{"formula": "Bi2Ge2S2Te3", "sg": "R3m", "xc": "DFT-HSE06", "calculated lowest direct band-gap energy E_dir [eV]": 1.020}
{"formula": "monoclinic CdCs2I4", "sg": "P21/m", "xc": "DFT-HSE06", "calculated lowest direct band-gap energy E_dir [eV]": 3.851}
{"formula": "Cd3Hg2ZnTe6", "sg": "Cm", "case": "-1.5% biaxial strain in the (001) plane", "xc": "DFT-HSE06", "calculated lowest direct band-gap energy E_dir [eV]": 0.981}
{"formula": "AuF6Rb", "sg": "R-3", "xc": "DD-RSH-CAM", "calculated lowest direct band-gap energy E_dir [eV]": 8.583}
{"formula": "YRhH6", "sg": "R-3m", "case": "-3% uniaxial strain along [0001], other dimensions held", "xc": "DFT-HSE06", "calculated lowest direct band-gap energy E_dir [eV]": 3.055, "strain energy per atom [meV per atom]": 3.509, "uniaxial stress (+ tensile, − compressive) [GPa]": -4.262}
{"formula": "rock-salt ZnO", "sg": "Fm-3m", "case": "+1.5% uniaxial strain along [001]", "xc": "DFT-PBEsol", "calculated lowest direct band-gap energy E_dir [eV]": 2.222, "expt.": "unstrained ZnO (P63mc): band gap = 3.3 eV (298 K)"}
{"formula": "CdMg7S5Se3", "sg": "P3m1", "xc": "DFT-HSE06", "calculated lowest direct band-gap energy E_dir [eV]": 3.351}
{"formula": "In5P4Sb", "sg": "I-4m2", "case": "uniaxial strain ∥ [001]: -1.5%", "xc": "DFT-PBEsol", "remark": "doubtful: the gap is so narrow that the bands may be crossed or inverted", "calculated lowest direct band-gap energy E_dir [eV]": 0.074}
{"formula": "C10H8BCl2N2", "sg": "P-1", "case": "P = 2 GPa", "xc": "r2SCAN+D3(BJ)-ATM", "remark": "doubtful: the gap is so narrow that the bands may be crossed or inverted", "calculated lowest direct band-gap energy E_dir [eV]": 0.234}
{"formula": "O6Pb2SnZr", "sg": "Pm", "case": "-0.75% biaxial strain parallel to (001)", "xc": "DFT (LDA)", "calculated lowest direct band-gap energy E_dir [eV]": 2.454}
{"formula": "AgAlO2", "sg": "R-3m", "case": "lattice parameters set to AgGaO2 values", "xc": "MN12-SX", "calculated lowest direct band-gap energy E_dir [eV]": 4.653}
{"formula": "S2SeZn3", "sg": "P63mc", "case": "P = 6 GPa", "xc": "B3PW91", "calculated lowest direct band-gap energy E_dir [eV]": 3.461}
{"formula": "AsHRb2Si", "sg": "P21/m", "xc": "GW (G₀W₀@r2SCAN)", "calculated lowest direct band-gap energy E_dir [eV]": 1.651}
{"formula": "GaIn7S4Se4", "sg": "P3m1", "case": "+3% biaxial strain parallel to (0001)", "xc": "HSE06+D3(BJ)", "calculated lowest direct band-gap energy E_dir [eV]": 0.882}
{"formula": "ThCu2As2", "sg": "P-3m1", "case": "on the lattice of ThCu2P2", "xc": "DFT-HSE06", "remark": "doubtful: the gap is so narrow that the bands may be crossed or inverted", "calculated lowest direct band-gap energy E_dir [eV]": 0.850}
{"formula": "AlSbSn", "sg": "P-3m1", "xc": "DFT-PBEsol", "calculated lowest direct band-gap energy E_dir [eV]": 0.375}
{"formula": "Al5As4InP2", "sg": "P3m1", "xc": "PBE0", "calculated lowest direct band-gap energy E_dir [eV]": 3.191}
{"formula": "CaCdOS", "sg": "P63mc", "xc": "DFT-HSE06", "calculated lowest direct band-gap energy E_dir [eV]": 2.896}
{"formula": "O4TiZr", "sg": "P-421m", "case": "uniaxial strain ∥ [001]: -1%", "xc": "GW (G₀W₀@r2SCAN)", "calculated lowest direct band-gap energy E_dir [eV]": 4.022, "expt.": "unstrained O4TiZr (alloy, Pbcn): band gap = 3.65 eV (diffuse reflectance at room temperature)"}
{"formula": "CdTe", "sg": "R-3m", "xc": "HSE06+D3", "calculated lowest direct band-gap energy E_dir [eV]": 1.302, "arithmetic mean of the Voigt and Reuss shear moduli [GPa]": 11.89, "VRH Young's modulus [GPa]": 29.98, "elastic tensor component C11 [GPa]": 59.02, "elastic tensor component C12 [GPa]": 23.74, "elastic tensor component C13 [GPa]": 7.43, "expt.": "CdTe (F-43m): band gap = 1.44 eV, shear modulus = 14 GPa (polycrystal, 298 K); CdTe (zincblende, F-43m): Young's modulus = 37 GPa"}
{"formula": "Cl2FLa", "sg": "P63/mmc", "case": "-1.6% biaxial strain parallel to (0001)", "xc": "HSE12s", "calculated lowest direct band-gap energy E_dir [eV]": 6.160}
{"formula": "BaBiKTe3", "sg": "P21/m", "xc": "SCAN+rVV10", "calculated lowest direct band-gap energy E_dir [eV]": 1.486}
{"formula": "CdCu2O4", "sg": "I41/a", "case": "(001)-plane biaxial strain: +3%, cell clamped out of plane", "xc": "DFT-HSE06", "calculated lowest direct band-gap energy E_dir [eV]": 1.690, "strain energy per atom [meV per atom]": 14.06, "average of the two in-plane principal stresses (tension taken as positive) [GPa]": 6.917}
{"formula": "CdMg2Te4Zn", "sg": "Cm", "case": "uniaxial strain ∥ [001]: -0.5%", "xc": "evGW0@r2SCAN", "calculated lowest direct band-gap energy E_dir [eV]": 2.787}
{"formula": "S4Se2Sn2Zr", "sg": "C2/m", "case": "(001)-plane biaxial strain: +3%, cell clamped out of plane", "xc": "r2SCAN0", "calculated lowest direct band-gap energy E_dir [eV]": 2.030}
{"formula": "As3GaIn3P", "sg": "Cm", "case": "+1% biaxial strain parallel to (001)", "xc": "DFT-HSE06", "calculated lowest direct band-gap energy E_dir [eV]": 0.537}
{"formula": "BeCd3S4", "sg": "P-43m", "xc": "DFT-HSE06", "calculated lowest direct band-gap energy E_dir [eV]": 2.781}
{"formula": "C3H6N2S", "sg": "P21/c", "xc": "r2SCAN+D4", "remark": "doubtful: the cells may differ in a second way, such as a distortion that only some of them made, so their differences needn't come from the stated change", "calculated lowest direct band-gap energy E_dir [eV]": 3.943}
{"formula": "MoNb2O8", "sg": "Cmm2", "case": "uniaxial strain ∥ [010]: -2.4%", "xc": "DFT-HSE06", "calculated lowest direct band-gap energy E_dir [eV]": 3.176, "strain energy per atom [meV per atom]": 7.866, "uniaxial stress (+ tensile, − compressive) [GPa]": -7.377}
{"formula": "O6ScTaZr", "sg": "P42nm", "case": "+0.75% shear deformation between [001] and [110]", "xc": "DFT-PBEsol", "calculated lowest direct band-gap energy E_dir [eV]": 3.388}
{"formula": "CuGa2PSe2", "sg": "I-4m2", "xc": "DFT-HSE06", "calculated lowest direct band-gap energy E_dir [eV]": 1.313}
{"formula": "Ag6AsPS6", "sg": "R3", "xc": "DFT-PBEsol", "calculated lowest direct band-gap energy E_dir [eV]": 1.484}